Calculated properties

At the r2SCAN+rVV10 level, 2H-GaSb shows an average volume per atom of 28.4 Å³/atom.

At the r²SCAN level, LiB5CH5 [P-1, triclinic] shows an average volume per atom of 10.3 Å³/atom.

According to GGA-PBEsol, Ba2HfSnO6 [Fm-3m, cubic] has an average volume per atom of 14.2 Å³/atom.

At the r2SCAN+rVV10 level, LaTh3C8 [C2, monoclinic] shows an average volume per atom of 15.9 Å³/atom.

According to r²SCAN, Ta3ReTc2 [Cmmm, orthorhombic] has an average volume per atom of 16.0 Å³/atom.

At the r2SCAN+rVV10 level, Bi2Te5O13 [P-1] shows an average volume per atom of 15.7 Å³/atom.

At the r²SCAN level, MgRh2Zn [Fm-3m, cubic] shows an average volume per atom of 13.9 Å³/atom.

According to r2SCAN+rVV10, CsHgO [I4/mmm, tetragonal] has an average volume per atom of 30.6 Å³/atom.

According to r²SCAN, MgTiH4 [P4/mmm, tetragonal] has an average volume per atom of 8.0 Å³/atom.

At the r2SCAN+rVV10 level, Cs2GeSe4 [C2/m, monoclinic] shows an average volume per atom of 35.6 Å³/atom.

According to r²SCAN, Ag6SbAsS6 [R3, rhombohedral] has an average volume per atom of 22.3 Å³/atom.

According to vdW-DF3-opt2, CaGaBr3 [R-3, rhombohedral] has an average volume per atom of 33.0 Å³/atom.

At the r2SCAN+rVV10 level, LiCl3 [C2/m, monoclinic] shows an average volume per atom of 21.5 Å³/atom.

Experimentally, KLaPdO3 (C2/m) has a volume of 15.97 Å³/atom (294 K, diffraction). At the r²SCAN level, KLaPdO3 [C2/m, monoclinic] shows an average volume per atom of 16.0 Å³/atom.

When ZrSiS (P4/nmm) is measured, the volume is 16.86 Å³/atom (diffraction). At the r²SCAN level, ZrSiS [I4/mmm, tetragonal] shows an average volume per atom of 17.1 Å³/atom.

According to r2SCAN+rVV10, KBSe2 [C2/c, monoclinic] has an average volume per atom of 24.6 Å³/atom.

According to r2SCAN+U, YCoO3 [R-3c] (no spin) has an average volume per atom of 10.2 Å³/atom.

When HgSe (F-43m) is measured, the volume is 27.98 Å³/atom (diffraction). At the r2SCAN+rVV10 level, cinnabar-type HgSe shows an average volume per atom of 26.1 Å³/atom.

At the r²SCAN level, KNb2B2O2 [R-3m, rhombohedral] shows an average volume per atom of 11.3 Å³/atom.

In experiments on Ag2Cr2O7 (P-1), the volume is 13.74 Å³/atom (diffraction). According to r2SCAN+rVV10, Ag2Cr2O7 [C2/m, monoclinic] has an average volume per atom of 14.0 Å³/atom.

In experiments on SrO (Fm-3m), the volume is 17.18 Å³/atom (diffraction). At the r²SCAN level, SrO [P6_3/mmc, hexagonal] shows an average volume per atom of 20.3 Å³/atom.

Measurements on BN (F-43m) find a volume of 5.91 Å³/atom (diffraction). According to r2SCAN+D4, r-BN [R3m, rhombohedral] has an average volume per atom of 8.9 Å³/atom.

In the lab, SbCl5 (P63/mmc) shows a volume of 31.50 Å³/atom (diffraction). At the rev-vdW-DF2 level, SbCl5 [Pmmn] shows an average volume per atom of 31.2 Å³/atom.

According to r2SCAN+rVV10, SnI2 [P4_2/mmc, tetragonal] has an average volume per atom of 42.1 Å³/atom.